First-principles data

compound & symmetry & case & theory & remark & result & expt. \\
\hline
monoclinic AlLaSiO5 & C2/c & - & DFT-r2SCAN & doubtful: two programs disagree under PBEsol & average electron effective mass 7.69 m_0 & - \\
Y5InAl2 & Fmmm & - & r2SCAN+SOC & - & density of states N(E) averaged over approximately EF ± 0.4 eV 0.911 states/eV per atom & - \\
monoclinic Al3BAs2P2 & Cm & - & DFT-r2SCAN & - & average electron effective mass 0.35 m_0 & - \\
rhombohedral intermetallic Ti3Ni4 & R-3 & Pt incorporated on the Ni sublattice (Pt_{Ni}) (8-fold site), 1 of 16 replaced & DFT (LDA) & doubtful: it includes the strain energy of another functional's geometry & substitution energy E_sub -0.60 eV & - \\
tetragonal barium lanthanum ruthenium germanide BaLaRu2Ge2 & P4mm & - & MS-B86bl & - & density of states N(E) averaged over approximately EF ± 0.4 eV 0.628 states/eV per atom & - \\
Mg9AlPd4Cu2 & P1 & close pair & HISS & doubtful: it includes the strain energy of another functional's geometry & pair association energy (negative favors association) 0.049 eV & - \\
L12 Pd3Ti & Pm-3m & Ag incorporated on the Pd sublattice (Ag_{Pd}), 1 of 24 replaced & OFR2 & doubtful & density of states N(E) averaged over approximately EF ± 0.4 eV 1.040 states/eV per atom & - \\
cubic intermetallic Nb3Rh & Fm-3m & - & PET-MAD-S 1.6 (machine-learned potential) & - & volume per atom 16.8 Å³ per atom & Nb3Rh (Pm-3n): volume 16.73 Å³/atom (diffraction) \\
monoclinic CdZnSiF8 & Cm & - & DFT (LDA) & doubtful: it includes the strain energy of another functional's geometry & ΔEf -2.79 eV/atom & - \\
monoclinic lithium lead bromide LiPbBr3 & P2_1/m & Na incorporated on the Li sublattice (Na_{Li}), 1 of 6 replaced & DFT-r2SCAN & - & substitution energy E_sub 0.08 eV & - \\
(10-10)-oriented hexagonal intermetallic ScZrIn surface & P6_3/mmc & film thickness 17.3 Å & DFT-PBEsol & doubtful: the cells may differ in a second way, such as a distortion that only some of them made, so their differences needn't come from the stated change & E_surf 1.50 J/m² & - \\
(110)-oriented orthorhombic intermetallic Fe3PtPd2 surface & Pmmm & film thickness 8.7 Å & DFT-r2SCAN & - & E_vac − EF 4.79 eV & - \\
monoclinic ZnCu2SiSTe3 & Cm & Hg incorporated on the Zn sublattice (Hg_{Zn}), 1 of 4 replaced & DD-r2SCANH & - & calculated largest energy gap near the Fermi level 0.988 eV; calculated HOMO-LUMO gap 0.988 eV & - \\
hexagonal TiSiC2 & P6_3mc & Sb incorporated on the Si sublattice (Sb_{Si}), 1 of 8 replaced & DFT-r2SCAN & - & lattice parameter a 3.250 angstrom; c-axis lattice parameter 10.53 angstrom; average distance from the dopant site to its 4 nearest neighbors 2.113 angstrom; relative change in volume per atom 2.953 % & - \\
trigonal intermetallic CoAu3Al6 & P3m1 & Cd incorporated on the Au sublattice (Cd_{Au}) (next to 7 Al), 1 of 12 replaced & HSE12s & - & density of states N(E) averaged over approximately EF ± 0.4 eV 0.185 states/eV per atom & - \\
trigonal intermetallic Ag4CuIn3 & P3m1 & - & DFT-PBEsol & without LO-TO splitting & ω_max(Γ) 199 cm⁻¹ & - \\
Ti2Cr2CN3 & R-3m & (11-20) surface, 5.9 Å film & PBEsol+DMFT & - & largest persistent d-electron local moment in the paramagnet 0.704 Bohr magnetons; largest instantaneous d-shell moment m_inst 2.049 Bohr magnetons; m*/m_band 1.575 & - \\
trigonal BeSrAsH & P3m1 & neutral vacancy on the As sublattice (V_{As}), pure-element reservoirs, 36-atom supercell & PET-OMat-S (machine-learned potential) & - & E_f 3.86 eV & - \\
(11-20)-oriented rhombohedral Cd3Mg2S4Se surface & R3m & film thickness 8.2 Å & DFT-r2SCAN & - & E_surf 0.50 J/m² & - \\
orthorhombic intermetallic Fe3Pt13 & Amm2 & neutral vacancy on the Pt sublattice (V_{Pt}) (site 4 of 7), in the iron-rich limit, using a cell of 32 atoms & SevenNet-0 (machine-learned potential) & - & E_f 0.46 eV & - \\
(110)-oriented tetragonal Pb4GeSe5 surface & I4 & film thickness 13.4 Å & DFT (LDA) & - & EA 3.82 eV & - \\
intermetallic TaCuZn2 & - & (110)-cut slab, thickness ≈ 8 Å & LDA (VWN) & - & density of states N(E) averaged over approximately EF ± 0.2 eV 0.454 states/eV per atom & - \\
YRhGa & Pnma & In substituting for Ga, 1 in 8 & DFT-r2SCAN & - & lattice parameter a 6.824 angstrom; b-axis lattice constant 4.314 angstrom; c-axis lattice parameter 7.794 angstrom; average distance from the dopant site to its 4 nearest neighbors 2.721 angstrom; relative change in volume per atom 1.548 % & - \\
(100)-oriented tetragonal intermetallic SrAu5Ga surface & I-4m2 & film thickness 10.7 Å & DFT (LDA) & - & E_vac − EF 4.93 eV & - \\
cubic intermetallic HfIrCuAl & F-43m & - & PET-OMAD-S (machine-learned potential) & - & polycrystalline longitudinal sound velocity 4.107 km/s; transverse wave speed cT in a polycrystalline solid 1.546 km/s; θD^el 211.3 K & - \\
orthorhombic Y2GeAs & Cmcm & - & PET-MAD-S 1.6 (machine-learned potential) & - & ΔEf -1.38 eV/atom & - \\
Mo3N2 & C2/c & neutral Mo vacancy, 30-atom cell & DFT-HSE06 & - & density of states N(E) averaged over approximately EF ± 0.4 eV 0.405 states/eV per atom & - \\
Ga3Al5As7Sb & Cm & neutral Al vacancy (site 2 of 5), 32-atom cell & DFT-r2SCAN & - & average nearest-neighbor outward relaxation at the defect site -0.318 angstrom; largest atomic shift in the host crystal 0.772 angstrom & - \\
(11-20)-oriented hexagonal intermetallic MnCuGa surface & P-6m2 & film thickness 8.1 Å & AM05 & - & E_vac − EF 4.39 eV & - \\
orthorhombic In8PAs7 & Amm2 & Fe incorporated on the In sublattice (Fe_{In}) (site 3 of 5), 1 of 16 replaced & DFT-PBEsol & doubtful: the moment doesn't fit the electron count, so bands are partly filled on this k-mesh & net μ_spin per cell 4.205 Bohr magnetons; largest single-site spin moment (m_max) 3.030 Bohr magnetons & - \\
(11-20)-oriented trigonal intermetallic AuAg2In surface & P-3m1 & film thickness 9.1 Å & r2SCAN+rVV10 & - & density of states N(E) averaged over approximately EF ± 0.2 eV 0.306 states/eV per atom & - \\
trigonal intermetallic Co4Pd3 & P3m1 & Cd incorporated on the Pd sublattice (Cd_{Pd}) (site 1 of 6), Cd doping level: 5.56% & DFT-r2SCAN & - & lattice parameter a 2.652 angstrom; c-axis lattice parameter 29.62 angstrom; average distance from the dopant site to its 12 nearest neighbors 2.699 angstrom; relative change in volume per atom 0.640 % & - \\